BaSbO<sub>3</sub> (R-3, No. 148)
functional: DD-PBE0
calculated energy band gap: 1.82 eV
expt.: BaSbO3 (breathing-distorted cubic perovskite, Fm-3m): smallest direct gap 2.54 eV (powder, 300 K, diffuse reflectance spectroscopy)

Sr<sub>2</sub>Au<sub>3</sub>Ge (R-3m, No. 166), +0.75% biaxial strain in the (0001) plane
functional: r2SCAN
strain perpendicular to the (0001) plane: -0.670 %

CsCl-type PdAl, +2.25% shear strain between [110] and [001]
functional: PBEsol
DOS near E<sub>F</sub> (about ±0.2 eV): 0.315 states/eV per atom
Fermi-surface average of v<sub>F</sub>: 10.41 10⁵ m/s
energy relative to the unstrained structure: 2.022 meV/atom
tangential stress: 2.121 GPa

ZnCdSe2 (P3m1), 1 + 1 superlattice
functional: r2SCAN
volume: 25.7 Å³ per atom

MgScCu<sub>3</sub>Ag (R3m, No. 160)
functional: PET-OMat-S (machine-learned potential)
volume: 15.8 Å³ per atom

MgZnCdHgSe<sub>4</sub> (I-4, No. 82)
functional: r2SCAN
volume: 26.7 Å³ per atom

BaLaPt2Zn2 (P-3m1)
functional: BLYP
heat of formation: -0.99 eV atom⁻¹

Ti<sub>4</sub>ZnCoN<sub>2</sub> (Amm2, No. 38), -1.2% biaxial strain in the (010) plane
functional: PET-OMat-S (machine-learned potential)
lowest ω<sub>opt</sub>(Γ) (< 0 if imaginary): 29.03 cm⁻¹

Rb<sub>2</sub>InScS<sub>4</sub> (P-3m1, No. 164)
functional: r2SCAN
static k value: 12.5

CsLiGeF<sub>6</sub> (P312, No. 149), +1.5% biaxial strain in the (0001) plane
functional: HISS
calculated energy band gap: 9.63 eV

V<sub>3</sub>Li (Cmmm, No. 65)
functional: MS-B86bl
heat of formation: 0.19 eV atom⁻¹

CdPb<sub>2</sub>I<sub>6</sub> (C2/m, No. 12)
functional: MS0
remark: doubtful: it includes the strain energy of another functional's geometry
heat of formation: -0.71 eV atom⁻¹